{"compound": "CsRbTl2I4 (cesium rubidium thallium iodide)", "space_group": "P2/m", "system": "Hg replacing Tl (Hg(Tl)) (site 1 of 2), 1 out of 8", "method": "r²SCAN+rVV10", "net spin moment of the cell [μB]": 1, "largest spin moment on one atom [μB]": 0.447}
{"compound": "Sc5GeSe5", "space_group": "P-1", "method": "HSE06", "density of states within about 0.4 eV of the Fermi level [states/eV per atom]": 0.202}
{"compound": "GeC", "space_group": "P3m1", "system": "Sb replacing Ge (Sb(Ge)) (site 5 of 5), 20% Sb doping", "method": "HSEsol", "theoretical widest gap near the Fermi level [eV]": 1.204, "theoretical gap between filled and empty levels [eV]": 1.204, "net spin moment of the cell [μB]": 1, "largest spin moment on one atom [μB]": 0.409}
{"compound": "Ca3PdCu intermetallic", "space_group": "P21/m", "system": "(010) slab, 6.3 Å thick layer", "method": "HSE06", "work function [eV]": 2.71}
{"compound": "NpAs2 (neptunium arsenide)", "space_group": "P4/nmm", "system": "(100) slab, 3.9 Å thick layer", "method": "PET-OMat-S (machine-learned potential)", "surface energy [J/m²]": 1.01}
{"compound": "Al7As4Sb3", "space_group": "Imm2", "system": "neutral Al on the As site (Al(As)) (site 2 of 2), cell size N_atoms = 28", "lab value": "Al7As4Sb3 (alloy, F-43m): band gap 1.64 eV (film, photocurrent spectrum)", "method": "PBEsol+D3(BJ)", "theoretical widest gap near the Fermi level [eV]": 0.237, "theoretical gap between filled and empty levels [eV]": 0.000}
{"compound": "Ga4In2N5As", "space_group": "P3", "system": "neutral Ga monovacancy (V(Ga)) (4-fold site), cell size N_atoms = 36", "method": "HSE06", "theoretical gap between filled and empty levels [eV]": 0.672, "net spin moment of the cell [μB]": 3, "largest spin moment on one atom [μB]": 0.655}
{"compound": "Sr3Mn2FeO9 (strontium manganese iron oxide)", "space_group": "P3m1", "system": "Rb replacing Sr (Rb(Sr)) (site 2 of 3), 1 out of 9", "method": "r²SCAN", "spin polarisation near the Fermi level [%]": 29.24, "net spin moment of the cell [μB]": 11, "largest spin moment on one atom [μB]": 2.939}
{"compound": "Ni", "space_group": "Fm-3m", "system": "substitutional Hf (Hf(Ni)), 1 out of 27", "method": "r²SCAN", "remark": "doubtful", "substitution energy [eV]": -0.81}
{"compound": "CoNi2Al2 intermetallic", "space_group": "I4/mmm", "system": "(001) slab, 21.5 Å thick layer", "method": "r²SCAN+rVV10", "density of states within about 0.2 eV of the Fermi level [states/eV per atom]": 0.555}
{"compound": "Fe2Pd6Ag intermetallic", "space_group": "C2/m", "system": "(100) slab, 8.1 Å thick layer", "method": "PBEsol", "surface energy [J/m²]": 1.96}
{"compound": "ordered LaSe0.5S0.5", "space_group": "P4/mmm", "method": "r²SCAN", "density [g/cm³]": 5.971, "mean distance to the nearest neighbour [Å]": 3.001, "mean distance from S to its 6 nearest neighbours [Å]": 3.001, "mean distance from Se to its 6 nearest neighbours [Å]": 3.001}
{"compound": "IrPtGe4 (iridium platinum germanide)", "space_group": "I41/amd", "system": "(110) slab, 8.4 Å thick layer", "method": "r²SCAN-L", "remark": "doubtful", "density of states within about 0.2 eV of the Fermi level [states/eV per atom]": 0.458}
{"compound": "Ti3Ru intermetallic", "space_group": "Fm-3m", "system": "(110) slab, 4.4 Å thick layer", "method": "r²SCAN", "work function [eV]": 4.06}
{"compound": "TaMoIr2Co4 intermetallic", "space_group": "Amm2", "method": "PBEsol+DMFT", "largest lasting moment of a d shell in the paramagnet [μB]": 0.333, "largest instantaneous moment of a d shell [μB]": 1.772}
{"compound": "SnGe2C", "space_group": "P-6m2", "system": "neutral C interstitial (C(i)), cell size N_atoms = 32", "method": "LDA", "remark": "doubtful: the moment doesn't fit the electron count, so bands are partly filled on this k-mesh", "theoretical gap between filled and empty levels [eV]": 0.000}
{"compound": "CsNaCuP (cesium sodium copper phosphide)", "space_group": "P21/m", "method": "WC", "formation energy [eV per atom]": -0.35}
{"compound": "Ag6Au2Al intermetallic", "space_group": "Immm", "method": "EAM (force field)", "transverse speed of sound in a polycrystal [km/s]": 1.673, "elastic Debye temperature [K]": 219.2}
{"compound": "KLi6IrO6", "space_group": "R-3m", "method": "PBEsol+SOC", "density of states within about 0.4 eV of the Fermi level [states/eV per atom]": 0.314, "largest spin moment on one atom [μB]": 0.423, "largest orbital moment on one atom, in size [μB]": 0.160}
{"compound": "PtLaGeSi", "space_group": "P21/m", "system": "As replacing Ge (As(Ge)), 1 out of 8", "method": "r²SCAN", "density of states within about 0.4 eV of the Fermi level [states/eV per atom]": 0.322}
{"compound": "YZr4N4 (yttrium zirconium nitride)", "space_group": "I4/m", "system": "(001) slab, 9.1 Å thick layer", "method": "LDA", "remark": "doubtful: it includes the strain energy of another functional's geometry", "surface energy [J/m²]": 1.78}
{"compound": "BaSrSn4O6", "space_group": "Amm2", "method": "HSE06", "volume [Å³ per atom]": 19.8}
{"compound": "Pd8Al intermetallic", "space_group": "I4/mmm", "system": "(001) slab, 7.7 Å thick layer", "method": "SG4", "theoretical band gap [eV]": 0.00}
{"compound": "Cr3Mn5W4Ge2Si2", "space_group": "Fmm2", "method": "HSEsol", "theoretical band gap [eV]": 0.00}